Computed values

FeGa3 [P42/mnm], (001) surface, 6.6 Å film / GGA-PBE (remark: doubtful) / mean distance to the closest neighbouring atom: 2.407 angstrom / film thickness t from the outermost nuclear positions: 6.299 angstrom / shortest interatomic distance d_min: 2.294 angstrom
Al₅Mg [C2/m] / GGA-PBEsol / lattice parameter a: 14.94 angstrom / b-axis length: 2.919 angstrom / lattice parameter c: 4.983 angstrom / density ρ: 2.581 g/cc / mean distance to the closest neighbouring atom: 2.843 angstrom / angle β between the conventional lattice vectors a and c: 109.5 degrees
Cd₂CaC₃N₆ [C2/m] / r2SCAN meta-GGA / hole effective mass m_h* harmonically averaged over directions: 1.351 m₀
Sb₂Te₃ [R3̄m], nanosheet, 1-layer slab / DFT-LDA / calculated bandgap: 0.69 eV [measured: bulk Sb2Te3 (R-3m): band gap = 0.3 eV (300 K)]
Ta₂Si [I4/mcm], substitutional As on the Si site, 1 in every 8 substituted / DFT-LDA / electronic density of states near the Fermi level (within about 0.4 eV): 0.600 states/eV per atom
CrSi [P213], neutral H interstitial, 32-atom cell, Si-rich / GGA-PBEsol / defect formation enthalpy ΔH_f: -0.01 eV
TiSi [Cmmm], (100) facet, d_slab = 7.3 Å / GGA-PBE / mean distance to the closest neighbouring atom: 2.631 angstrom / film thickness t from the outermost nuclear positions: 5.498 angstrom / shortest interatomic distance d_min: 2.597 angstrom
rock-salt NbC / GGA-PBEsol / volume per atom: 11.0 Å³ per atom [measured: volume = 11.16 Å³/atom (diffraction)]